DFT results

- 3R-GaSe: PBE+D3(BJ) (remark: without LO-TO splitting) top zone-centre optical mode 303 cm⁻¹ [experiment: highest zone-centre phonon 307.4 cm⁻¹ (γ, single crystal, 298 K, A1 mode, Raman scattering)]
- CdHgSe2 in P-4m2, -4.5% biaxial strain parallel to (001), zero out-of-plane strain: PET-OMat-S (machine-learned potential) (remark: without LO-TO splitting) top zone-centre optical mode 194 cm⁻¹
- anatase TiO2, (001) biaxial strain, ε = -1%: GFN1-xTB (tight binding) (remark: without LO-TO splitting) top zone-centre optical mode 559 cm⁻¹ [experiment: unstrained TiO2 (anatase, I41/amd): highest zone-centre phonon 639 cm⁻¹ (powder, Raman)]
- NbN in P63/mmc, fixed HfN cell: GGA-PBEsol (remark: without LO-TO splitting) top zone-centre optical mode 609 cm⁻¹
- BiSbSe3 in R3m: PBE+D3(BJ) (remark: without LO-TO splitting) top zone-centre optical mode 193 cm⁻¹
- Na2LiBiO4 in P-6m2: SevenNet-l3i5 (machine-learned potential) (remark: without LO-TO splitting) top zone-centre optical mode 512 cm⁻¹
- Ba2AgSb in Fm-3m: GGA-PBEsol (remark: without LO-TO splitting) top zone-centre optical mode 95 cm⁻¹
- rutile-type SiO2: DFT-LDA (remark: without LO-TO splitting) top zone-centre optical mode 944 cm⁻¹ [experiment: highest zone-centre phonon 966.2 cm⁻¹ (Raman)]
- chalcopyrite BeSiN2, +1.6% uniaxial deformation along [001], cell otherwise fixed: GGA-PBEsol (remark: without LO-TO splitting) top zone-centre optical mode 870 cm⁻¹
- ScGaN2 in P4/mmm, on the lattice of ScAlN2: PET-MAD-S 1.6 (machine-learned potential) (remark: without LO-TO splitting) top zone-centre optical mode 632 cm⁻¹
- GeSiO4 in Cmmm, [001], [100] shear strain component = +1.12%: GGA-PBE (remark: without LO-TO splitting) top zone-centre optical mode 852 cm⁻¹
- YSc2N3 in P-3m1, -2% uniaxial strain parallel to [0001]: PET-OMat-S+D3(BJ) (machine-learned potential) (remark: without LO-TO splitting) top zone-centre optical mode 628 cm⁻¹
- IrSi in Pm-3m: GGA-PBE (remark: without LO-TO splitting) top zone-centre optical mode 175 cm⁻¹
- ZrSiC2 in P63mc: GGA-PBEsol (remark: without LO-TO splitting) top zone-centre optical mode 797 cm⁻¹
- InP, (001) biaxial strain, ε = +1%: PET-OMat-S (machine-learned potential) (remark: without LO-TO splitting) top zone-centre optical mode 281 cm⁻¹ [experiment: unstrained InP (zinc blende (B3), F-43m): highest zone-centre phonon 306.9 cm⁻¹ (confocal micro-Raman)]
- InF3 in P-3m1, at p = 12 GPa: PET-OMat-S+D3(BJ) (machine-learned potential) (remark: without LO-TO splitting) top zone-centre optical mode 643 cm⁻¹
- ScAlN2 in P4/mmm, -2% biaxial strain in the (001) plane: GGA-PBE (remark: without LO-TO splitting) top zone-centre optical mode 602 cm⁻¹
- BN in Fmm2, (010) biaxial strain, ε = +1.2%: rev-vdW-DF2 (remark: without LO-TO splitting) top zone-centre optical mode 1277 cm⁻¹ [experiment: unstrained BN (hexagonal, AA' stacking, P63/mmc): highest zone-centre phonon 1366 cm⁻¹ (Raman spectroscopy)]
- Ba2LaVO6 in C2/m: GGA-PBEsol (remark: without LO-TO splitting) top zone-centre optical mode 746 cm⁻¹
- V2O2Se in I4/mmm: MACE-MPA-0 (machine-learned potential) (remark: without LO-TO splitting) top zone-centre optical mode 596 cm⁻¹
- InGaPAs in R3m, (0001) biaxial strain, ε = -0.75%: GFN1-xTB (tight binding) (remark: without LO-TO splitting) top zone-centre optical mode 319 cm⁻¹
- GaAl2Sb2As in P3m1, +3% biaxial strain in the (10-10) plane: GGA-PBE (remark: without LO-TO splitting) top zone-centre optical mode 319 cm⁻¹
- IrSbTe in Pca21: GGA-PBEsol (remark: without LO-TO splitting) top zone-centre optical mode 209 cm⁻¹
- GeHf2O6 in C222, (100) biaxial strain, ε = +1.5%: GGA-PBE (remark: without LO-TO splitting) top zone-centre optical mode 946 cm⁻¹
- CuGaSTe in R3m, -1% uniaxial strain parallel to [0001]: PET-MAD-S 1.6 (machine-learned potential) (remark: without LO-TO splitting) top zone-centre optical mode 382 cm⁻¹
- Al2AsBi in P3m1, fixed Al2AsSb cell: GGA-PBE (remark: without LO-TO splitting) top zone-centre optical mode 361 cm⁻¹
- Mg2VO4 in Fd-3m: MACE-MPA-0 (machine-learned potential) (remark: without LO-TO splitting) top zone-centre optical mode 744 cm⁻¹
- ScBi2FeO6 in R3, (0001) biaxial strain, ε = +2.25%: PET-OMat-S (machine-learned potential) (remark: not the ground state; without LO-TO splitting) top zone-centre optical mode 604 cm⁻¹
- NaCl-type InTe, (001) biaxial strain, ε = -0.5%: GGA-PBE (remark: without LO-TO splitting) top zone-centre optical mode 83 cm⁻¹
- Sr3PbF8 in Pm-3m, fixed Ca3PbF8 cell: GGA-PBE (remark: without LO-TO splitting) top zone-centre optical mode 396 cm⁻¹
- Li2BiCl5 in I4/m: DFT-LDA (remark: without LO-TO splitting) top zone-centre optical mode 506 cm⁻¹
- α-SnO, (001) biaxial strain, ε = -1.5%: PBE+D3(BJ) (remark: without LO-TO splitting) top zone-centre optical mode 476 cm⁻¹